DFT results

Compound & Space group & Case & Theory & Remark & Result & measured \\
\hline
TaMo₂ & P3̄m1, no. 164 & - & EAM (force field) & without LO-TO splitting & top zone-centre optical mode 234 cm^-1 & - \\
Cd5Se4Te & I-4m2 & - & hybrid DFT (HSE06) & - & calculated minimum direct energy gap 1.392 eV & CdSe0.8Te0.2 (alloy, P63mc): band gap 1.56 eV (film, optical absorption) \\
W2CoNi & P4/mmm & - & LAK & not the ground state & total magnetic moment per atom 0.50 μ_B/atom & - \\
InGaO3 & R3c & +2% biaxial strain in the (10-10) plane, other dimensions held & DFT (PBEsol) & - & CBM effective mass 0.16 mₑ & - \\
V9Co3Ge7 & P-6 & - & DFT (PBE) & - & calculated band gap on the k-point mesh, which may exceed the true gap (0 if below 0.1 eV) 0.00 eV & - \\
ordered Cd₀.₅Hg₀.₅Se₀.₅Te₀.₅ & R3m, no. 160 & - & DFT (PBEsol) & - & formation enthalpy -0.28 eV per atom & - \\
Ti₃PtPd₂Ge₃ & Amm2, no. 38 & - & MACE-MPA-0 (machine-learned potential) & - & atomic volume 15.8 Å3/atom & - \\
Ge₂SbAuO₅ & P3m1, no. 156 & - & LAK & doubtful: it includes the strain energy of another functional's geometry & formation enthalpy -0.76 eV per atom & - \\
BiSbSeTe2 & - & sheet, +4% biaxial strain in its plane & rSCAN & - & calculated electronic band gap 0.54 eV & - \\
β-Ti₃Au & Pm3̄n, no. 223 & under biaxial strain of +1.6% in the (001) plane & vdW-DF-C09 & without LO-TO splitting & top zone-centre optical mode 314 cm^-1 & - \\
TaWMoN3 & R3 & - & DFT (r2SCAN) & - & a 5.017 Å; lattice constant c 8.587 Å; D_calc 13.38 g/cm3; average nearest-neighbor distance 2.192 Å; shortest W–X distance (X in the first shell) 2.187 Å; maximum first-shell bond length around tungsten 2.208 Å & - \\
Cd6Hg2MgZnTe10 & Pm & +2% biaxial strain in the (001) plane & DFT (PBE) & - & atomic volume 36.4 Å3/atom & - \\